First-principles data

DFT (PBEsol) run on ThFe2 [Fd-3m], at 9 GPa finished: average volume per atom = 14.8 Å³ per atom [experimental value: ThFe2 (I4/mmm) at ambient pressure: volume 26.69 Å³/atom (diffraction)]
CHGNet 0.3.0 (machine-learned potential) run on AlZr₂NbO₈ [I4̄], ε_[001] = -1%, uniaxial finished: average volume per atom = 11.0 Å³ per atom
DFT (PBEsol) run on Sc2InGa3N6 [Pm], +2% biaxial strain in the (001) plane finished: average volume per atom = 10.9 Å³ per atom
DFT (PBE) run on HfZrN₂ [Pmma], biaxial ε∥ = -2.4%, (010) plane finished: average volume per atom = 11.5 Å³ per atom
DFT (PBE) run on V₂RhCoGe₂ [Pmn2₁] finished: average volume per atom = 13.8 Å³ per atom
DFT (PBE) run on RbKTiCl₆ [F4̄3m], ε_[001] = +1%, uniaxial finished: average volume per atom = 28.8 Å³ per atom
DFT (PBE) run on AgCrS₂ [R3m], ε_[0001] = -2%, uniaxial finished: average volume per atom = 18.4 Å³ per atom [experimental value: unstrained AgCrS2 (R3m): volume 17.93 Å³/atom (4 K, diffraction)]
rev-vdW-DF2 run on MnBi₂S₄ [R3̄m] finished: average volume per atom = 23.4 Å³ per atom
DFT (PBEsol) run on Pb₃Se₂Te [P6̄m2] finished: average volume per atom = 37.2 Å³ per atom
DFT (PBE) run on In₅Bi₃ [I4/mcm], external pressure of 2 GPa finished: average volume per atom = 28.5 Å³ per atom
DFT-LDA run on alpha-cristobalite SiO₂ [P4₁2₁2] finished: average volume per atom = 14.0 Å³ per atom [experimental value: volume 14.40 Å³/atom (338 K, diffraction)]
PET-OMat-S (machine-learned potential) run on V₂GeSi₃ [C2] finished: average volume per atom = 13.3 Å³ per atom